Simulation summary

SbGaSe2Te, sheet, -0.5% biaxial strain in its plane
functional: DFT-LDA
theoretical E_gap: 0.00 eV

rhombohedral LaO6Sc2Y [R32]
functional: r2SCAN meta-GGA
length of lattice vector a: 5.709 Å
cell length c: 13.76 Å
mass density: 5.306 g/cm^3
average nearest-neighbor distance: 2.125 Å

ilmenite-type manganese metastannate [R-3], +3% biaxial strain parallel to (0001)
functional: MACE-MPA-0 (machine-learned potential)
elastic strain energy: 21.59 meV per atom
direction-averaged in-plane stress σip (positive for tension): 9.073 GPa

rhombohedral Co3FeMnNi3 [R-3m]
functional: MEAM (force field)
elastic tensor component C44: 71.54 GPa
νH: 0.321
polycrystalline longitudinal sound velocity: 6.057 km s⁻¹
S-wave velocity of the polycrystalline material: 3.108 km s⁻¹
Debye temperature (elastic): 462.5 K

tetragonal MoO6W [P4mm], -0.8% biaxial strain parallel to (001)
functional: DFT (PBE)
perpendicular strain ε⊥ along the (001) normal: 1.148 %

GeSe, sheet, -1.5% biaxial strain in its plane
functional: DFT (PBEsol)
elastic strain energy: 4.819 meV per atom
average in-plane stress (tensile positive): -1.212 N/m

Cd2TiSiO6 [Fm-3m], on the lattice of Ca2TiSiO6
functional: HSE06 hybrid DFT
theoretical minimum direct energy gap: 2.185 eV

trigonal Cu2O4SnZn [P-3m1], -1.6% biaxial strain parallel to (0001)
functional: DFT (PBEsol)
perpendicular strain ε⊥ along the (0001) normal: 1.123 %

CuPt-ordered AsIn2P [R3m], +2% biaxial strain parallel to (0001)
functional: DFT (PBEsol)
perpendicular strain ε⊥ along the (0001) normal: -1.196 %

hexagonal tungsten disulfide (WS2) [P6_3/mmc], +3% biaxial strain parallel to (0001)
functional: PBE+D3(BJ)
volume per atom: 18.3 Å3/atom
experiment: unstrained WS2 (P63/mmc): volume = 17.68 Å³/atom (diffraction)

tetragonal Cd3Cu2MgO6 [P4mm]
functional: rVV10
volume per atom: 14.1 Å3/atom

trigonal Mo2S2SeTe [P3m1]
functional: HSE06 hybrid DFT
theoretical minimum direct energy gap: 0.693 eV

trigonal Bi2SbTe3 [P3m1]
functional: DFT-LDA
Voigt–Reuss–Hill shear modulus: 25.92 GPa
Young's modulus E in the Hill approximation: 64.89 GPa
elastic tensor component C11: 83.57 GPa
elastic tensor component C12: 23.71 GPa
elastic tensor component C13: 31.20 GPa
elastic tensor component C33: 56.51 GPa

trigonal CdSSeZn [P3m1], -1% biaxial strain parallel to (0001)
functional: PET-OMat-S (machine-learned potential)
volume per atom: 24.5 Å3/atom

rhombohedral AlGaO3 [R3c]
functional: DFT (PBEsol)
frequency of the lowest Γ-point optical mode (negative values denote imaginary frequencies): 189.2 cm-1
mean clamped-ion dielectric constant: 3.801

GeTiSe4 [Cmmm]
functional: SevenNet-0 (machine-learned potential)
volume per atom: 24.1 Å3/atom

trigonal GeSn5 [P3m1], uniaxial [0001] strain of -3%
functional: GFN1-xTB (tight binding)
volume per atom: 32.0 Å3/atom

triclinic AlB2GaN4 [P1], P1 site ordering, fraction of unlike pairs = 58%
functional: PW91
formation energy per atom: -1.02 eV/atom

rhombohedral Hg5SSe2Te2 [R3m]
functional: SevenNet-l3i5 (machine-learned potential)
formation energy per atom: -0.16 eV/atom

MgO3Sn2, freestanding sheet, uniaxial Δa/a0 = +1%, with a the shortest lattice vector
functional: DFT-LDA
ionization potential (IP): 5.13 eV

SiGe [R-3m], -0.75% biaxial strain in the (0001) plane
functional: MACE-MPA-0 (machine-learned potential)
elastic strain energy: 1.403 meV per atom
direction-averaged in-plane stress σip (positive for tension): -1.401 GPa

Ga2TeSe [R3m], -1.5% biaxial strain in the (0001) plane
functional: MACE-MPA-0+D3(BJ) (machine-learned potential)
volume per atom: 26.4 Å3/atom

monoclinic AlGaN2 [Cm], uniaxial [010] strain of +0.5%
functional: DFT-LDA
electron effective mass: 0.26 m0

monoclinic Al3Pt [C2/m]
functional: DFT (PBEsol)
mass density: 7.535 g/cm^3
average nearest-neighbor distance: 2.575 Å
length of lattice vector a: 8.661 Å
unit-cell edge length b: 3.093 Å
cell length c: 4.589 Å
β angle of the conventional unit cell: 98.29 deg

orthorhombic Al2AsBP2 [Imm2]
functional: PBE+D3(BJ)+SOC
theoretical minimum direct energy gap: 0.710 eV

tetragonal HfO8TiZr2 [P-42m], uniaxial [001] strain of +0.75%
functional: DFT (PBEsol)
volume per atom: 10.7 Å3/atom

monoclinic C2Ge5Si5 [Pm]
functional: MACE-MPA-0 (machine-learned potential)
bulk elastic modulus: 86 GPa

3R-TaS2 [R3m], started as R3m (form 1)
functional: optB88-vdW
remark: doubtful: it includes the strain energy of another functional's geometry
E − E_2H: 0.30 meV per atom

hexagonal CaGeHgSb2 [P-6m2]
functional: PET-OMAD-S (machine-learned potential)
volume per atom: 29.3 Å3/atom

monoclinic Ge2NiPd3Si2 [Pm]
functional: DFT (PBEsol)
volume per atom: 14.5 Å3/atom

trigonal Ga4SeTe3 [P3m1], +2.25% biaxial strain parallel to (0001)
functional: PBE+D3(BJ)
perpendicular strain ε⊥ along the (0001) normal: -1.392 %

trigonal Ge3Pb7Sn2 [P3m1]
functional: rSCAN
electronic DOS in a window of about ±0.4 eV centered on the Fermi energy: 0.293 states/eV per atom